Calculated properties

Calculations on Nb2CSb MAX phase in P63/mmc with r²SCAN yield an enthalpy of formation of -0.51 eV atom⁻¹. With PET-OMat-S (machine-learned potential), we obtain for FeSe₂ in P-3m1, No. 164 (remark: not the ground state; doubtful: it includes the strain energy of another functional's geometry) an enthalpy of formation of -0.22 eV atom⁻¹. When FeSe2 (Pnnm) is measured, the formation enthalpy is -108.7 kJ/mol, or -0.3755 eV/atom (powder, 298.15 K, assessed thermochemical data). Calculations on BiIn₃O₆ in R3, No. 146 with GGA-PBE yield an enthalpy of formation of -1.42 eV atom⁻¹. Calculations on GaGe₂SbTe₅ in P3m1, No. 156 (P3m1 atomic arrangement with 10% mixed pairs) with LDA yield an enthalpy of formation of -0.10 eV atom⁻¹. With GGA-PBEsol, we obtain for CdMg3SeTe3 in P4/mmm an enthalpy of formation of -0.73 eV atom⁻¹. Calculations on Al₅NiTi₂ in P2, No. 3 with LDA (remark: doubtful: it includes the strain energy of another functional's geometry) yield an enthalpy of formation of -0.24 eV atom⁻¹. Calculations on akimotoite (MgO₃Si) in R-3, No. 148 with MACE-MPA-0 (machine-learned potential) yield an enthalpy of formation of -2.86 eV atom⁻¹. Experiment gives it a formation enthalpy of -1509 kJ/mol (akimotoite, 298 K). With SCAN, we obtain for Pt2Ni2GeSi3 in Pm (remark: doubtful: it includes the strain energy of another functional's geometry) an enthalpy of formation of -0.60 eV atom⁻¹. With PET-OMat-S (machine-learned potential), we obtain for CuInSn in Amm2, No. 38 an enthalpy of formation of 0.06 eV atom⁻¹. Calculations on GeO₃Sn₂ in P-6m2, No. 187 with GGA-PBE (remark: doubtful: it includes the strain energy of another functional's geometry) yield an enthalpy of formation of -0.68 eV atom⁻¹. Calculations on Nb₄S₆SeTe in P3m1, No. 156 with PBE+D3(BJ) yield an enthalpy of formation of -1.02 eV atom⁻¹. Calculations on AlAsInP in Pmm2, No. 25 with SCAN (remark: doubtful: it includes the strain energy of another functional's geometry) yield an enthalpy of formation of -0.49 eV atom⁻¹. With revTPSS, we obtain for rock salt InP an enthalpy of formation of -0.01 eV atom⁻¹. As measured, InP (F-43m) has a formation enthalpy of -0.46 eV/atom (298 K). With optB88-vdW, we obtain for Pt₆Si₂Ti in P-62m, No. 189 (remark: doubtful: it includes the strain energy of another functional's geometry) an enthalpy of formation of -0.54 eV atom⁻¹. With GGA-PBEsol, we obtain for HfO₈Zr₃ in Pmm2, No. 25 an enthalpy of formation of -3.39 eV atom⁻¹. With r²SCAN, we obtain for Co₂RuSi₆ in Immm, No. 71 (remark: doubtful: it includes the strain energy of another functional's geometry) an enthalpy of formation of -0.35 eV atom⁻¹. Calculations on Al8P7Sb in Cm with PBE+D3(BJ) (remark: doubtful: it includes the strain energy of another functional's geometry) yield an enthalpy of formation of -0.49 eV atom⁻¹. Calculations on Al₃P₂Sb in P3m1, No. 156 with r²SCAN+D3(BJ) yield an enthalpy of formation of -0.47 eV atom⁻¹. With r²SCAN, we obtain for PbZnSe2 in R-3m an enthalpy of formation of -0.56 eV atom⁻¹. Calculations on NbCu in R-3m with GGA-PBE yield an enthalpy of formation of 0.25 eV atom⁻¹. With SevenNet-l3i5+D3(BJ) (machine-learned potential), we obtain for Bi₂O₆SnSr in R32, No. 155 an enthalpy of formation of -1.56 eV atom⁻¹. Calculations on InLiS₂ in P3m1, No. 156 with GGA-PBEsol yield an enthalpy of formation of -0.86 eV atom⁻¹. Calculations on Co₄Sn₇Ti₄ in I4/mmm, No. 139 with GGA-PBE yield an enthalpy of formation of -0.17 eV atom⁻¹. With PET-MAD-S 1.6+D3(BJ) (machine-learned potential), we obtain for InSbSeTe₂ in Cm, No. 8 an enthalpy of formation of -0.33 eV atom⁻¹.